Experiment gives unstrained ZnAl2Se4 (I-4) a volume of 23.58 Å³/atom (diffraction).
Task: estimate the DFT-PBE result for defect chalcopyrite zinc aluminum selenide (-2% uniaxial strain along [001]).
Answer: volume 24.7 Å³/atom